Computed values

DFT-HSE06 gives AgCdInS<sub>3</sub> in Cm a theoretical min. direct gap of 1.24 eV.
In the lab, Ag2S (P21/c) shows a band gap of 1.1 eV (approximate value). DFT-HSE06 predicts that silver sulfide (Ag<sub>2</sub>S) in Cmcm has a theoretical min. direct gap of 2.11 eV.
DFT-HSE06 gives InGeO3 in P-31m a theoretical min. direct gap of 3.11 eV and a bandgap calculated with spin–orbit coupling (SOC) of 2.80 eV.
DFT-HSE06 predicts that gallium vanadate (GaVO<sub>4</sub>) in P2/c has a theoretical min. direct gap of 2.92 eV, a density of 5.34 g cm⁻³ and a formation energy with respect to competing phases of 91 meV atom⁻¹.
DFT-HSE06 predicts that AgTeTl in I4/m has a theoretical min. direct gap of 1.51 eV and a bandgap calculated with spin–orbit coupling (SOC) of 1.21 eV.
DFT-HSE06 gives AgF<sub>6</sub>KMg<sub>2</sub> in P4/mmm a theoretical min. direct gap of 5.57 eV.
DFT-HSE06 predicts that O<sub>5</sub>TiTm<sub>2</sub> in Cmcm (remark: 4f levels left out) has a theoretical min. direct gap of 4.99 eV and a bandgap calculated with spin–orbit coupling (SOC) of 4.90 eV.
Experimentally, Pb2MoO5 (C2/m) has a density of 7.1 g/cm³ (single crystal). DFT-HSE06 gives lanarkite-type dilead molybdate a theoretical min. direct gap of 4.27 eV, a density of 6.77 g cm⁻³ and a formation energy with respect to competing phases of -16 meV atom⁻¹.
DFT-HSE06 gives Au<sub>2</sub>Se<sub>3</sub>Sn in Cc a theoretical min. direct gap of 1.36 eV and a bandgap calculated with spin–orbit coupling (SOC) of 1.18 eV.
DFT-HSE06 gives BiI<sub>2</sub>LaO<sub>2</sub> in P4mm a theoretical min. direct gap of 2.76 eV.
DFT-HSE06 predicts that Ag<sub>2</sub>MgSe<sub>4</sub>Si in Pc has a theoretical min. direct gap of 2.40 eV and a bandgap calculated with spin–orbit coupling (SOC) of 2.32 eV.
DFT-HSE06 gives In<sub>2</sub>PSb in I-42d a theoretical min. direct gap of 0.70 eV, a bandgap calculated with spin–orbit coupling (SOC) of 0.58 eV, a density of 5.30 g cm⁻³ and a formation energy with respect to competing phases of 27 meV atom⁻¹.
As measured, In0.25Ga0.75N (alloy, wurtzite, P63mc) has a band gap of 2.71 eV (film, spectroscopic ellipsometry). DFT-HSE06 predicts that luzonite-type Ga<sub>3</sub>InN<sub>4</sub> has a theoretical min. direct gap of 2.14 eV.
r2SCANh predicts that Nb<sub>2</sub>O<sub>7</sub>Sn<sub>2</sub> in P-1 (non-spin-polarized) has a theoretical min. direct gap of 3.08 eV and a density of 5.44 g cm⁻³.
DFT-HSE06 predicts that Ba2La2MgTi3O12 in R-3m has a theoretical min. direct gap of 3.93 eV.
DFT-HSE06 gives CuKNd<sub>2</sub>S<sub>4</sub> in Cmcm (remark: 4f levels left out) a theoretical min. direct gap of 1.86 eV.